Simulation summary

formula  symmetry  case  functional  remark  result  measured
InGaSe2  R3m  -  DFT-LDA  -  modulus of rigidity (Hill average) 18.03 GPa; Hill Young's modulus EH 45.18 GPa; single-crystal elastic constant C11 84.78 GPa; single-crystal elastic constant C12 25.04 GPa; single-crystal elastic constant C13 13.31 GPa  -
LiSbO2  R-3m  -  DFT (PBE)  -  single-crystal elastic constant C44 19.94 GPa  -
ReMo3S5Se3  P3m1  uniaxial strain ∥ [11-20]: +1.2%  r2SCAN+D3(BJ)  -  electronic density of states near the Fermi level (within about 0.4 eV) 0.291 states/eV per atom; strain energy per atom 1.227 meV/atom; uniaxial stress (+ tensile, − compressive) 1.695 GPa  -
α-HScO2  Pnma  -  r2SCAN meta-GGA  -  V/N 10 A^3/atom  -
V2TiWO8  P2/m  uniaxially strained by +3% along [001], zero transverse strain  DFT (PBE)  -  average nearest-neighbour interatomic distance 1.948 Å; distance from tungsten to the closest atom in its first coordination shell 1.942 Å; distance from tungsten to the furthest atom in its first coordination sphere 2.022 Å  -
orthorhombic NiGe  -  -3% equibiaxial strain in (010)  DFT (PBE)  -  length of lattice vector a 5.232 Å; b lattice parameter 3.620 Å; lattice constant c 5.666 Å; ρ_calc 8.129 g/cc; average nearest-neighbour interatomic distance 2.341 Å; distance from nickel to the closest atom in its first coordination shell 2.341 Å  NiGe (Pnma): a = 5.4, b = 3.45, c = 5.85 Å (powder, X-ray diffraction, on the paper's own axes)
CoRhFe2  Cmmm  -  PW91  -  total magnetic moment per atom 2.1 μ_B/atom  -
ordered Ge0.25Si0.75O2  P-4  +2.4% equibiaxial strain in (001)  HSE06@PBE  -  calculated bandgap 7.0 eV  -
SnPbTe2  Pmma  -1% equibiaxial strain in (001)  DFT (PBEsol)  doubtful  electronic density of states near the Fermi level (within about 0.2 eV) 0.123 states/eV per atom  -
alpha-NaOH  Cmcm  uniaxial strain ∥ [010]: -3%  DFT (PBE)  -  softest optical mode frequency at q = 0 (negative if unstable) -279.2 1/cm  -
Ti2BiLiO6  R3  -1.5% equibiaxial strain in (0001)  DFT (PBEsol)  -  directional harmonic mean hole mass ⟨1/mh*⟩⁻¹ 1.895 mₑ; strain energy per atom 4.803 meV/atom; avg. in-plane stress (+ = tension) -4.233 GPa  -
ScNbAs2Cl2  P-6m2  -  DFT-LDA  -  electronic density of states near the Fermi level (within about 0.2 eV) 0.659 states/eV per atom  -
VWS3Se  P3m1  -0.8% equibiaxial strain in (0001)  PBE+D3(BJ)  -  electronic density of states near the Fermi level (within about 0.2 eV) 0.255 states/eV per atom; spin polarization near EF -22.67 %; maximum local spin moment 0.632 μB; strain energy per atom 1.781 meV/atom; avg. in-plane stress (+ = tension) -2.044 GPa  -
ordered Sn0.75Si0.25  P-4m2  -  PET-OMAD-S (machine-learned potential)  -  V/N 31 A^3/atom  -
zinc-blende ZnS  F-43m  +1.6% uniaxial strain along [001], other dimensions held  Stillinger-Weber (force field)  -  strain energy per atom 1.526 meV/atom; uniaxial stress (+ tensile, − compressive) 1.509 GPa  -
HfTa5N6  P-62m  -  r2SCAN meta-GGA  -  electronic density of states near the Fermi level (within about 0.4 eV) 0.131 states/eV per atom  -
B1 SrS  -  -  HSE06@PBE  -  calculated bandgap 3.5 eV  band gap = 4.3 eV (rock salt, indirect)
BiAgO2  P4mm  -  DFT (PBE)  -  ρ_calc 8.820 g/cc; average nearest-neighbour interatomic distance 2.288 Å; length of lattice vector a 4.086 Å; ⟨dNN⟩ (Ag site, 4-fold coordination) 2.345 Å  -
YGe2NbO8  I-4  -  r2SCAN meta-GGA  doubtful: it includes the strain energy of another functional's geometry  E_f -2.5 eV atom⁻¹  -
AlY2N3  P-3m1  -  WC  -  calculated bandgap 0.4 eV  -
Co3Ir  P-6m2  -2% equibiaxial strain in (0001)  DFT-LDA  -  electronic density of states near the Fermi level (within about 0.2 eV) 1.282 states/eV per atom; ⟨vF⟩ 2.672 10⁵ m/s; spin polarization near EF 5.06 %; maximum local spin moment 1.581 μB  -
Co3Gd3C  Fd-3m  -  PBE+U  -  V/N 18 A^3/atom  -
rutile HfO2  -  -  GW (G0W0@PBE)  -  calculated minimum direct band gap 5.488 eV  HfO2 (monoclinic, P21/c): smallest direct gap = 5.61 eV (powder, 300 K, diffuse reflectance)
SrBi2TiO6  P4/mmm  -  r2SCAN meta-GGA  -  ρ_calc 6.823 g/cc; average nearest-neighbour interatomic distance 2.311 Å; length of lattice vector a 4.293 Å; lattice constant c 8.577 Å; ⟨dNN⟩ (Bi site, 6-fold coordination) 2.146 Å  -
Fe6Tm6P17  I-43m  -  DFT (PBE)  -  V/N 17 A^3/atom  -
Sn2Ga2Ni3  Cm  uniaxially strained by +2% along [100], zero transverse strain  DFT-LDA  -  electronic density of states near the Fermi level (within about 0.2 eV) 0.454 states/eV per atom; strain energy per atom 3.279 meV/atom; uniaxial stress (+ tensile, − compressive) 3.554 GPa  -
CuAl2  P-3m1  +1.5% equibiaxial strain in (11-20)  PET-OMat-S (machine-learned potential)  -  softest optical mode frequency at q = 0 (negative if unstable) 20.56 1/cm  -
CaAg  Cmcm  -  PBE+D3(BJ)  -  V/N 26 A^3/atom  volume = 27.05 Å³/atom (diffraction)
GdY2N3  P-3m1  -  MS2  -  total magnetic moment per atom 1.2 μ_B/atom  -
Hf3SnO8  P-4m2  at 2 GPa  DFT (PBE)  doubtful  directional harmonic mean hole mass ⟨1/mh*⟩⁻¹ 1.384 mₑ  -
elpasolite YNaCs2Cl6  -  -  r2SCAN meta-GGA  -  electron effective mass m* 1.46 mₑ  -
Ga  Im-3m  -  PBE+D3  -  V/N 19 A^3/atom  Ga (Cmcm): volume = 18.68 Å³/atom (257 K, diffraction)